| crystal | symmetry | system | method | remark | result | measured |
|---|---|---|---|---|---|---|
| silver(I) tellurite | No. 12 | -3% uniaxial strain along [100] | PBEsol | - | energy relative to the unstrained cell 1.326 meV/atom; uniaxial stress, positive in tension -0.689 GPa | - |
| NbMoO4 | - | two-dimensional (2D) nanosheet, +1.2% biaxial strain in its plane | PBEsol | - | mean distance to the nearest neighbour 2.038 Å; height between the outermost atoms 2.357 Å; shortest distance from Nb to its first shell of neighbours 2.053 Å; longest distance from Nb to its first shell of neighbours 2.081 Å | - |
| RhCo3 | No. 187 | at 5 GPa | PBEsol | - | volume 11.1 Å³ per atom | - |
| HfTiIr2Si4 | No. 6 | +2% biaxial strain in the (001) plane, other dimensions held | PBEsol | - | density of states within about 0.2 eV of the Fermi level 0.559 states/eV per atom; energy relative to the unstrained cell 14.50 meV/atom; mean in-plane stress, positive in tension 7.583 GPa | - |
| yttrium monoaluminate | No. 167 | - | r2SCAN | without LO-TO splitting | top optical phonon 783 cm⁻¹ | - |
| In2BN3 | No. 156 | - | LAK | - | mean electron mass 0.11 electron masses | - |
| TaW2CN2 | No. 187 | - | PBEsol | - | energy of formation -0.69 eV per atom | - |
| Li2AuCl3 | No. 164 | - | PBEsol | - | hole mass (harmonic mean over directions) 1.173 m_e | - |
| BiSb3S6 | No. 8 | - | PBE+D3(BJ) | - | energy of formation -0.37 eV per atom | - |
| fcc elemental rhodium | - | - | PBE | - | density 12.15 g/cm³; mean distance to the nearest neighbour 2.709 Å; lattice constant a 3.832 Å; mean distance from the Rh site to its 12 nearest neighbours 2.709 Å | density = 12.4 g/cm³ (fcc, 293 K), a = 3.796 Å (fcc, 293 K) |
| In4Te2SeS | - | two-dimensional (2D) nanosheet, -0.75% uniaxial strain along a shortest lattice vector | PBE | - | energy relative to the unstrained cell 0.455 meV/atom; uniaxial stress, positive in tension -0.340 N/m | - |
| HfCrN2 | No. 123 | - | PBE | - | longitudinal speed of sound in a polycrystal 6.677 km/s; transverse speed of sound in a polycrystal 3.966 km/s; elastic Debye temperature 594.8 K | - |
| MoSTe | R3m | +2.4% biaxial strain in the (0001) plane | vdW-DF-cx | without LO-TO splitting | top optical phonon 396 cm⁻¹ | - |
| HfRh3 | No. 221 | - | LAK | - | density of states within about 0.2 eV of the Fermi level 0.798 states/eV per atom; mean Fermi velocity 4.654 10⁵ m/s | - |
| GeSi2N4 | No. 11 | - | HSE06@PBE | - | calculated smallest direct gap 5.017 eV | - |
| InAl4P2As3 | No. 160 | +2% uniaxial strain along [0001], other dimensions held | PBEsol | - | mean distance to the nearest neighbour 2.454 Å; shortest distance from P to its first shell of neighbours 2.400 Å; longest distance from P to its first shell of neighbours 2.574 Å | - |
| ordered Ta0.25Nb0.75 | No. 225 | - | PBE | without LO-TO splitting | top optical phonon 200 cm⁻¹ | - |
| GaVC2 | No. 156 | +2% biaxial strain in the (0001) plane | PBEsol | - | energy relative to the unstrained cell 7.937 meV/atom; mean in-plane stress, positive in tension 5.538 GPa | - |
| CoCu | No. 156 | -0.75% biaxial strain in the (0001) plane | MEAM (force field) | - | energy relative to the unstrained cell 1.281 meV/atom; mean in-plane stress, positive in tension -2.423 GPa | - |
| ordered Hf0.5Ti0.5S3 | - | two-dimensional (2D) nanosheet | HSE06 | - | calculated band gap 1.50 eV | - |
| GeSi3 | P-4m2 | +3% biaxial strain in the (100) plane, other dimensions held | PBEsol | without LO-TO splitting | top optical phonon 461 cm⁻¹ | Si0.75Ge0.25 (diamond-type random alloy, Fd-3m): highest zone-centre phonon = 502 cm⁻¹ (film, 300 K, Raman scattering) |
| Cr3Mn3Zn2C2 | No. 115 | -0.75% biaxial strain in the (110) plane | SevenNet-0 (machine-learned potential) | - | volume 11.5 Å³ per atom | - |
| ordered PbS0.2Te0.8 | No. 139 | - | r2SCAN | - | energy of formation -0.52 eV per atom | - |
| plumbous oxide | - | two-dimensional (2D) nanosheet, +1% biaxial strain in its plane | PBEsol | - | mean electron mass 0.38 electron masses | - |